Q: What does DFT (PBEsol) give for antiperovskite Fe3RhN in Pm-3m (+0.5% biaxial strain in the (001) plane)?
A: The magnetic moment is 1.62 μB/atom.
In the lab, unstrained Fe3RhN (Pm-3m) shows a net moment of 1.66 μB/atom (from the saturation magnetisation).

Q: What does DFT (PBE) give for ordered YSc0.5Al0.5N2 in R-3m (biaxially strained by +1.5% in the (10-10) plane)?
A: The theoretical minimum direct band gap is 1.309 eV.

Q: What does RPBE+D3 give for AuBaTeF in P4/nmm?
A: The theoretical energy gap is 0.77 eV.

Q: What does r2SCAN meta-GGA give for Pt2TiZn in Fm-3m?
A: The volume is 15.0 A^3/atom.

Q: What does GFN1-xTB (tight binding) give for zinc-blende GeC (uniaxially strained by +3.6% along [111])?
A: The theoretical energy gap is 2.53 eV.

Q: What does DFT (PBE) give for W2Ta in Fmmm (on the lattice of W2Mo)?
A: The average distance from each atom to its closest neighbor is 2.721 angstrom and the average distance from the Ta site to its 8 nearest neighbors is 2.764 angstrom.

Q: What does BLYP give for BiSrBaCl in P4/mmm?
A: The ΔHf is -1.57 eV/atom.

Q: What does PET-MAD-S 1.6 (machine-learned potential) give for ReMo3S8 in P-6m2 (remark: doubtful: it includes the strain energy of another functional's geometry)?
A: The ΔHf is -0.84 eV/atom.